First-principles data

NiCuAl2 (space group P4/mmm) by PET-OMAD-S (machine-learned potential) (remark: without LO-TO splitting) => maximum zone-center phonon frequency (no LO-TO splitting) 350 cm-1
CuAu-ordered Ga0.5Al0.5N, uniaxial strain ∥ [001]: -3%, transverse dimensions constant by PET-OMat-S (machine-learned potential) (remark: without LO-TO splitting) => maximum zone-center phonon frequency (no LO-TO splitting) 691 cm-1
HfO2 (space group Pa-3) by PBE (remark: without LO-TO splitting) => maximum zone-center phonon frequency (no LO-TO splitting) 672 cm-1; vs expt.: HfO2 (monoclinic, P21/c): highest zone-centre phonon 774 cm⁻¹ (highest Raman-active mode, Raman spectroscopy)
PbCaRu2O6 (space group I-42m) by MACE-MPA-0 (machine-learned potential) (remark: without LO-TO splitting) => maximum zone-center phonon frequency (no LO-TO splitting) 582 cm-1
zinc-blende BP, biaxial ε∥ = +0.75%, (001) plane by PBE (remark: without LO-TO splitting) => maximum zone-center phonon frequency (no LO-TO splitting) 791 cm-1; vs expt.: unstrained BP (zinc blende, F-43m): highest zone-centre phonon 794 cm⁻¹ (300 K, Raman scattering)
KMgBi (space group P4/nmm) by PBE (remark: without LO-TO splitting) => maximum zone-center phonon frequency (no LO-TO splitting) 242 cm-1
ordered HgS0.6Se0.2Te0.2 (space group Imm2) by Stillinger-Weber (force field) (remark: without LO-TO splitting) => maximum zone-center phonon frequency (no LO-TO splitting) 343 cm-1
NaAuH2O2 (space group Pm) by SevenNet-l3i5 (machine-learned potential) (remark: doubtful: it relaxed to a cell whose proportions differ from the given one's by over 8%; without LO-TO splitting) => maximum zone-center phonon frequency (no LO-TO splitting) 3673 cm-1
ordered Nb0.5Ta0.5Al3 (space group C2/m) by PET-OMAD-S (machine-learned potential) (remark: without LO-TO splitting) => maximum zone-center phonon frequency (no LO-TO splitting) 340 cm-1
Sb2Se2Te (space group R-3m) by r2SCAN+rVV10 (remark: without LO-TO splitting) => maximum zone-center phonon frequency (no LO-TO splitting) 196 cm-1
1T-SnSSe by PBE+D3(BJ) (remark: without LO-TO splitting) => maximum zone-center phonon frequency (no LO-TO splitting) 308 cm-1
InScNP (space group P3m1) by PBE (remark: without LO-TO splitting) => maximum zone-center phonon frequency (no LO-TO splitting) 457 cm-1
NiSi (space group Pmmn), -1.2% uniaxial strain parallel to [010] by PBEsol (remark: without LO-TO splitting) => maximum zone-center phonon frequency (no LO-TO splitting) 417 cm-1; vs expt.: NiSi (Pnma): highest zone-centre phonon 398 cm⁻¹ (film, Raman scattering at room temperature)
W2MoSi6 (space group C222), biaxial ε∥ = +1.2%, (100) plane by PET-OMAD-S (machine-learned potential) (remark: without LO-TO splitting) => maximum zone-center phonon frequency (no LO-TO splitting) 397 cm-1
ordered InP0.5As0.5 (space group Pm) by SevenNet-l3i5 (machine-learned potential) (remark: without LO-TO splitting) => maximum zone-center phonon frequency (no LO-TO splitting) 318 cm-1
Bi2TiWO8 (space group C2) by PET-MAD-S 1.6 (machine-learned potential) (remark: without LO-TO splitting) => maximum zone-center phonon frequency (no LO-TO splitting) 786 cm-1
cubic perovskite YAlO3 (space group Pm-3m) by PBE (remark: without LO-TO splitting) => maximum zone-center phonon frequency (no LO-TO splitting) 759 cm-1
In2Ga5N2Sb5 (space group Cm) by PET-OMAD-S (machine-learned potential) (remark: doubtful: it relaxed to a cell whose proportions differ from the given one's by over 8%; without LO-TO splitting) => maximum zone-center phonon frequency (no LO-TO splitting) 606 cm-1
TaSe2, 2D form, uniaxially strained by +1.5% along a shortest lattice vector, transverse dimensions unchanged by r²SCAN (remark: without LO-TO splitting) => maximum zone-center phonon frequency (no LO-TO splitting) 256 cm-1
MgCd2ZnTe4 (space group Cm) by PET-OMat-S (machine-learned potential) (remark: without LO-TO splitting) => maximum zone-center phonon frequency (no LO-TO splitting) 243 cm-1
ordered Mg0.5Zn0.5O (space group P4/mmm), biaxial ε∥ = +3%, (001) plane by PBEsol (remark: without LO-TO splitting) => maximum zone-center phonon frequency (no LO-TO splitting) 539 cm-1
InAlO3 (space group P6_3/mmc) by PBEsol (remark: without LO-TO splitting) => maximum zone-center phonon frequency (no LO-TO splitting) 760 cm-1
CaI2 (space group Pnnm) by PBEsol (remark: without LO-TO splitting) => maximum zone-center phonon frequency (no LO-TO splitting) 194 cm-1
fluorite-type PtSn2 (space group Fm-3m) by PET-MAD-S 1.6 (machine-learned potential) (remark: without LO-TO splitting) => maximum zone-center phonon frequency (no LO-TO splitting) 137 cm-1
Li2SbNbO6 (space group R-3), -0.75% uniaxial strain parallel to [0001] by PBEsol (remark: without LO-TO splitting) => maximum zone-center phonon frequency (no LO-TO splitting) 834 cm-1
ZrTi2NbN4 (space group Cmmm) by PET-MAD-S 1.6 (machine-learned potential) (remark: without LO-TO splitting) => maximum zone-center phonon frequency (no LO-TO splitting) 590 cm-1
WSSe (space group P-6m2), under biaxial strain of -2.4% in the (0001) plane, other dimensions fixed by GFN1-xTB (tight binding) (remark: without LO-TO splitting) => maximum zone-center phonon frequency (no LO-TO splitting) 460 cm-1; vs expt.: WSSe (P3m1): highest zone-centre phonon 422 cm⁻¹ (film, 1 layer, 10 K, Raman)
cassiterite (SnO2), -1.5% uniaxial strain parallel to [001] by PBEsol (remark: without LO-TO splitting) => maximum zone-center phonon frequency (no LO-TO splitting) 736 cm-1; vs expt.: unstrained SnO2 (rutile, P42/mnm): highest zone-centre phonon 777 cm⁻¹ (single crystal, B2g mode)
AuAlSe2 (space group P6_3/mmc) by SevenNet-0 (machine-learned potential) (remark: without LO-TO splitting) => maximum zone-center phonon frequency (no LO-TO splitting) 343 cm-1
MoP (space group P6_3/mmc), biaxial ε∥ = +3%, (0001) plane by LDA (remark: without LO-TO splitting) => maximum zone-center phonon frequency (no LO-TO splitting) 450 cm-1; vs expt.: unstrained MoP (P-6m2): highest zone-centre phonon 409 cm⁻¹ (single crystal, Raman at room temperature)
AlB5N3P3 (space group Amm2) by PET-OMat-S+D3(BJ) (machine-learned potential) (remark: without LO-TO splitting) => maximum zone-center phonon frequency (no LO-TO splitting) 1564 cm-1
NiCu2 (space group Fm-3m) by LDA (remark: without LO-TO splitting) => maximum zone-center phonon frequency (no LO-TO splitting) 285 cm-1